When Hf2TiWSi4 (Pmmm) (at 12 gigapascals) is calculated with r²SCAN, the volume is 15 Å³/atom.

We ran MACE-MPA-0 (machine-learned potential) on YScInN3 (I4mm) (biaxially strained by -3% in the (100) plane) and found that its volume is 13 Å³/atom.

We ran GGA-PBE on InGaPSb (P3m1) (at 6 gigapascals) and found that its volume is 26 Å³/atom.

When hcp Cu (P63/mmc) (uniaxial strain ε = +1% along [11-20]) is calculated with EAM (force field), the volume is 12 Å³/atom. Experimentally, unstrained Cu (Fm-3m) has a volume of 11.58 Å³/atom (diffraction).

When AuNiSn2 (P-6m2) (biaxially strained by -1.2% in the (0001) plane) is calculated with AM05, the volume is 19 Å³/atom.

When Pd2InSb (Pmma) is calculated with CHGNet 0.3.0 (machine-learned potential), the volume is 21 Å³/atom.

When MnFePtNi (Pmmm) (uniaxial strain ε = +0.8% along [100]) is calculated with SevenNet-l3i5 (machine-learned potential), the volume is 13 Å³/atom.

When RuCoSi2 (P21) is calculated with GGA-PBEsol, the volume is 12 Å³/atom.

When TiV2NbO8 (Cmmm) (biaxially strained by +2.4% in the (100) plane) is calculated with MACE-MPA-0 (machine-learned potential), the volume is 12 Å³/atom.

We ran GGA-PBEsol on La2In (P63/mmc) and found that its volume is 31 Å³/atom.

When Ge3Si2 (R3m) (biaxially strained by -1.6% in the (0001) plane) is calculated with PET-OMAD-S (machine-learned potential), the volume is 21 Å³/atom.

When shandite-type Ni3Sn2S2 (R-3m) (biaxially strained by +0.5% in the (10-10) plane) is calculated with GGA-PBEsol, the volume is 16 Å³/atom. When unstrained Ni3Sn2S2 (R-3m) is measured, the volume is 16.25 Å³/atom (diffraction).